First-principles data

PBE+D3(BJ) run on chromium silicon telluride (CrSiTe3) (R-3) finished: mean atomic volume = 26.2 A^3/atom
vdW-DF-cx run on WSnS2TeSe (P3m1), neutral vacancy on the Se sublattice (V_Se), 24-atom supercell finished: density of states N(E) averaged over approximately E_F ± 0.4 eV = 0.286 states/eV per atom
revPBE+D3(BJ) run on CuLiS(11-20) (P6_3/mmc), 3.9 Å thick film finished: CBM depth below vacuum = 1.59 eV
HSE06@PBE run on Ge2STe(010) (Cm), 4.0 Å thick film finished: valence band maximum below the vacuum level = 5.16 eV
DFT-PBE run on AlMoB MAB phase(001) (Cmcm), 10.8 Å thick film finished: density of states N(E) averaged over approximately E_F ± 0.2 eV = 0.413 states/eV per atom
DFT-r2SCAN run on Ni3Zr3Sb4 (I-43d), neutral native Sb interstitial (Sb_i), 40-atom supercell finished: maximum host-atom displacement = 1.245 angstrom
DFT-r2SCAN run on ZnGeHfSnO6 (R3) (remark: doubtful: it includes the strain energy of another functional's geometry) finished: ΔE_mix vs. R3 ZnGeSn2O6 and R3 ZnGeHf2O6 = 3.244 meV atom⁻¹
revPBE+D3(BJ) run on Ge2AsP (Cm), two-dimensional structure, 2L (remark: doubtful) finished: CBM depth below vacuum = 3.75 eV
DFT-PBEsol run on WGeSi (P4/nmm), Ni atom occupying a Si lattice site (Ni_Si), on 1 of 8 sublattice sites finished: substitutional energy = 1.30 eV
DFT-PBEsol run on zirconium dodecaboride (ZrB12) (Fm-3m), (001)-oriented surface, 7.4 Å thick film finished: density of states N(E) averaged over approximately E_F ± 0.2 eV = 0.223 states/eV per atom
HSE03 run on Zr2HfS6 (P-3m1) finished: calculated largest energy gap near the Fermi level = 1.456 eV, calculated occupied-unoccupied gap = 1.456 eV
DFT-PBEsol run on VInC2 (P3m1), neutral vacancy on the vanadium sublattice (v_V), 36-atom supercell finished: average displacement of first-nearest-neighbor atoms away from the defect site = 0.512 angstrom, maximum host-atom displacement = 1.132 angstrom
DFT-PBEsol run on Al3Cu3AgPt5 (P2/m), neutral antisite Cu on the Al sublattice (Cu_Al) (next to 4 Cu and 8 Pt), 24-atom supercell finished: average displacement of first-nearest-neighbor atoms away from the defect site = -0.003 angstrom, maximum host-atom displacement = 0.074 angstrom
DFT-PBEsol run on beta-tin-type InSb (I-4m2), (100) surface, 5.8 Å film finished: average nearest-neighbor distance = 3.054 angstrom, film thickness measured between the outermost atomic centers = 3.608 angstrom, closest atom–atom distance = 3.054 angstrom
r2SCAN+rVV10 run on ZrHf2Se5Te (P3m1), I atom occupying a Te lattice site (I_Te), on 1 of 4 sublattice sites (remark: doubtful) finished: density of states N(E) averaged over approximately E_F ± 0.4 eV = 0.151 states/eV per atom
HSE06@PBE run on MoSSe (Cm), sheet, 1 layer finished: calculated smallest direct gap = 2.228 eV
DFT-PBEsol run on manganese selenite (MnSeO3) (Pnma), (100)-oriented surface, 9.0 Å thick film (remark: not the ground state) finished: net magnetic moment μ = 1.00 μ_B/atom
DFT-PBE run on CaB6 (Pm-3m), neutral B vacancy, 56-atom cell, B-rich (remark: doubtful: it includes the strain energy of another functional's geometry) finished: ΔE_f = 4.46 eV
DFT-PBE run on MoHfN2(11-20) (P-6m2), 9.1 Å thick film finished: surface energy σ = 1.29 J/m^2
PBE0@PBE run on wurtzite cadmium telluride finished: calculated VBM–CBM gap = 2.09 eV; vs measured: CdTe (P63mc): band gap = 1.47 eV (film, UV-Vis absorption)
MACE-MPA-0 (machine-learned potential) run on NbTiC2 (P4/mmm) finished: incompressibility = 295 GPa
r2SCAN+rVV10 run on ZrSnO4 (P21/c) finished: incompressibility = 242 GPa
DFT-PBEsol run on D03 WTa3 (Fm-3m) finished: calculated VBM–CBM gap = 0.00 eV
rev-vdW-DF2 run on Si5C4Ge (I-4m2), P atom occupying a C lattice site (P_C) (site 1 of 2), 25% P substitution finished: density of states N(E) averaged over approximately E_F ± 0.4 eV = 0.109 states/eV per atom